Simulation summary

Sr5S4Se (space group C2/m) by HSEsol -> calculated direct gap Eg,dir 3.582 eV, direction-averaged hole mass mh (harmonic mean) 0.571 mₑ
InBiS2 (space group P2_1/m), (010) facet, 11.1 Å thick by HSE -> calculated direct gap Eg,dir 1.102 eV
CdHgZnTe3 (space group P3m1) by LDA (remark: doubtful: the gap is so narrow that the bands may be crossed or inverted) -> calculated direct gap Eg,dir 0.058 eV
InGa3AsSb3 (space group R3m), (11-20) surface, 4.3 Å film by LDA -> calculated direct gap Eg,dir 1.442 eV
cristobalite-type germanium oxide (space group P4_12_12), (001) facet, 10.8 Å thick by HSE -> calculated direct gap Eg,dir 3.945 eV; vs experimental value: bulk GeO2 (rutile, P42/mnm): band gap 4.68 eV (10 K, optical absorption)
stannite Cu2HgSiTe4, (100) facet, 9.1 Å thick by HSE -> calculated direct gap Eg,dir 0.519 eV
AuSbS2 (space group P-1), (100) surface, 10.7 Å film by LDA -> calculated direct gap Eg,dir 1.405 eV
RbAu2PSe4 (space group I222) by r2SCAN+D3(BJ)-ATM -> calculated direct gap Eg,dir 1.280 eV
scheelite strontium tungsten oxide (space group I4_1/a) by HISS -> calculated direct gap Eg,dir 6.968 eV
La2PAs (space group P4/mmm), (110) facet, 6.0 Å thick by HSE -> calculated direct gap Eg,dir 0.459 eV
Ga2SSeTe (space group Cc) by GLLB-SC -> calculated direct gap Eg,dir 2.767 eV
ScBi3Se6 (space group P21/m), (010) surface, 4.0 Å film by HISS+SOC -> calculated direct gap Eg,dir 1.710 eV
Hf4SSe6Te (space group Cm), sheet, 2-layer by HSE06+D3 -> calculated direct gap Eg,dir 0.912 eV
MgHg2S3 (space group Imm2) by revTPSS -> calculated direct gap Eg,dir 0.706 eV
SbGaTe3 (space group P2_1/m) by HSE06+D3 -> calculated direct gap Eg,dir 0.762 eV
cubic barium difluoride (space group Fm-3m), (110) facet, 8.7 Å thick by HISS+SOC -> calculated direct gap Eg,dir 8.205 eV; vs experimental value: bulk BaF2 (Fm-3m): smallest direct gap 11.0 eV (far-UV reflectance)
In5P4Sb (space group Imm2), (010) facet, 10.6 Å thick by sX-LDA -> calculated direct gap Eg,dir 0.647 eV
HgZn2SSe2 (space group I-4m2), (100) facet, 8.0 Å thick by HSE -> calculated direct gap Eg,dir 1.922 eV
GaAl2As3 (space group P3m1) by MS2 -> calculated direct gap Eg,dir 1.599 eV
NaGeP (space group P6_3mc), (11-20) facet, 10.9 Å thick by HISS -> calculated direct gap Eg,dir 1.322 eV
CaBi2O6 (space group P-31m), (11-20) facet, 11.1 Å thick by TPSS -> calculated direct gap Eg,dir 1.101 eV
KHgSe, (001) film, thickness ≈ 7 Å, indices referred to the ordered cell by optB88-vdW -> calculated direct gap Eg,dir 1.345 eV
Rb2CdSbH (space group P2_1/m) by r²SCAN -> calculated direct gap Eg,dir 1.846 eV
Pb4GeTe5 (space group I4) by HISS -> calculated direct gap Eg,dir 1.379 eV, direction-averaged hole mass mh (harmonic mean) 0.165 mₑ